With GGA-PBEsol, we obtain for Ag3Pd3Sn2 (Pm) (on the lattice of Ag3Cu3Sn2) a near-Fermi-level density of states (DOS, window half-width ≈ 0.2 eV) of 0.338 states/eV per atom.

Calculations on a nanosheet of Mn2GeO2 with AM05 yield a total magnetic moment per atom of 1.10 μ_B/atom.

Calculations on Cd5SSe2Te2 (R3m) with GGA-PBE (remark: doubtful: the gap is so narrow that the bands may be crossed or inverted) yield a calculated band-gap energy of 0.06 eV.

In the lab, GaTe (monoclinic, C2/m) shows a density of 5.44 g/cm³. With rev-vdW-DF2, we obtain for rock-salt GaTe (No. 225) a ρ of 6.434 g/cm³, an average nearest-neighbour interatomic distance of 2.942 angstrom, a lattice parameter a of 5.884 angstrom and a shortest Ga–X distance (X any atom) of 2.942 angstrom.

Calculations on a nanosheet of MnPO3 with WC (remark: not the ground state) yield an E_vac − E_VBM of 6.68 eV.

Calculations on BaCaNb2O6 (P4/mmm) (+1.5% uniaxial strain along [100]) with r2SCAN meta-GGA yield a near-Fermi-level density of states (DOS, window half-width ≈ 0.2 eV) of 0.252 states/eV per atom, an energy relative to the unstrained structure of 2.362 meV per atom and a σ (uniaxial, tension positive) of 3.958 GPa.

With PET-OMat-S (machine-learned potential), we obtain for PbSn2Si5 (No. 35) a softest optical mode frequency at q = 0 (negative if unstable) of 45.06 1/cm.

With DFT-LDA, we obtain for SiGe2N4 (No. 11) an E_f of -0.81 eV per atom.

Calculations on SrSbP (No. 129) (+2.4% biaxial strain in the (001) plane) with LAK yield a calculated band-gap energy of 0.00 eV.

With DFT-LDA, we obtain for Mn2YSb2 (No. 164) (at 6 GPa) a total magnetic moment per atom of 0.00 μ_B/atom.

With MACE-MPA-0 (machine-learned potential), we obtain for Ti3Hf2C2N3 (Imm2) (-1% biaxial strain in the (001) plane) a volume per atom of 10.6 Å³ per atom.

When GaP (zincblende, F-43m) is measured, the bulk modulus is 87.4 GPa (EXAFS). With r2SCAN meta-GGA, we obtain for wurtzite GaP a B_0 of 90 GPa.

Calculations on MgKSb (No. 129) (on the lattice of KMgBi) with PW91 yield an elastic stiffness c33 of 23.60 GPa, an elastic stiffness c44 of 10.92 GPa, a Hill-averaged Poisson ratio of 0.194, a speed of sound (longitudinal, polycrystalline) of 3.389 km/s, a transverse elastic wave velocity in the polycrystal of 2.088 km/s and a Debye temperature from elastic constants of 210.6 K.

Calculations on Mo2CuCo (P3m1) with r2SCAN meta-GGA (remark: doubtful: the average over energy may be far from the value at the Fermi level itself, and can even change the other way) yield a near-Fermi-level density of states (DOS, window half-width ≈ 0.2 eV) of 0.703 states/eV per atom.

Calculations on ordered Rb0.6Na0.4Br (No. 139) (+3% biaxial strain in the (001) plane) with RPBE yield a m_e* of 0.43 m_0.

Calculations on Na2ZnSiO4 (Pc) (+2.4% biaxial strain in the (001) plane, other dimensions held) with r2SCAN meta-GGA yield a m_e* of 0.43 m_0.

Calculations on ordered In0.5Al0.5As (No. 164) with optB88-vdW yield a softest optical mode frequency at q = 0 (negative if unstable) of 76.60 1/cm.

With GGA-PBEsol, we obtain for InGaSb2 (P3m1) (at 6 GPa) a volume per atom of 28.4 Å³ per atom.

Calculations on Si4GeC3 (No. 215) with revTPSS yield a calculated band-gap energy of 0.00 eV.

With PET-OMAD-S (machine-learned potential), we obtain for Ge2Si4C (No. 8) (-2% biaxial strain in the (010) plane) an energy relative to the unstrained structure of 9.161 meV per atom and an average in-plane stress (tensile positive) of -4.305 GPa.

Experimentally, Ni (fcc, Fm-3m) has a saturation moment per atom of 0.61 μB (0 K). With WC, we obtain for Ni (Cmcm) a total magnetic moment per atom of 0.63 μ_B/atom.

With GGA-PBEsol, we obtain for ScTaTi4 (F-43m) (on the lattice of ScTaV4) a near-Fermi-level density of states (DOS, window half-width ≈ 0.2 eV) of 2.230 states/eV per atom, a degree of spin polarisation around E_F of -3.02 % and a maximum local spin moment of 0.484 μB.

With GGA-PBEsol, we obtain for Nb3VC4 (Pm-3m) a softest optical mode frequency at q = 0 (negative if unstable) of 202.3 1/cm.

Measurements on unstrained TiSrO3 (cubic perovskite, Pm-3m) find a highest zone-centre phonon of 546.1 cm⁻¹ (single crystal, 300 K, FTIR reflectivity). Calculations on cubic TiSrO3 (+2% uniaxial strain along [001], other dimensions held) with PET-OMAD-S (machine-learned potential) (remark: without LO-TO splitting) yield a highest optical phonon frequency at Γ of 508 1/cm.

In experiments on unstrained Cu2O (Pn-3m), the highest zone-centre phonon is 79 meV (Γ4- (Γ15-) mode). Calculations on cuprite (Cu2O) (+3% uniaxial strain along [111], other dimensions held) with GGA-PBE (remark: without LO-TO splitting) yield a highest optical phonon frequency at Γ of 586 1/cm.

With LAK, we obtain for ordered Ta0.25Nb0.75N (No. 187) a near-Fermi-level density of states (DOS, window half-width ≈ 0.2 eV) of 0.043 states/eV per atom.

Calculations on GePb2O6 (No. 5) with MACE-MPA-0 (machine-learned potential) yield a volume per atom of 13.8 Å³ per atom.

With SevenNet-l3i5 (machine-learned potential), we obtain for WZrN2 (No. 174) an E_f of -0.82 eV per atom.

With r2SCAN meta-GGA, we obtain for rhombohedral Sb (-2.4% biaxial strain in the (0001) plane) (remark: doubtful: the k-mesh, or the interpolation on it, may be too coarse) a near-Fermi-level density of states (DOS, window half-width ≈ 0.2 eV) of 0.147 states/eV per atom.

Calculations on MgNi4Mn2Si (No. 166) with GGA-PBEsol yield a ρ of 7.022 g/cm³, an average nearest-neighbour interatomic distance of 2.398 angstrom, a lattice parameter a of 4.042 angstrom, a cell length c of 19.91 angstrom and a mean bond length between the Mg site and its 14 nearest neighbours of 2.676 angstrom.

Calculations on LaLuAl2O6 (P4/mmm) with SevenNet-0 (machine-learned potential) yield an E_f of -3.25 eV per atom.

In experiments on Cr (Im-3m), the volume is 11.99 Å³/atom (diffraction). Calculations on bcc Cr with DFT-LDA yield a volume per atom of 10.9 Å³ per atom.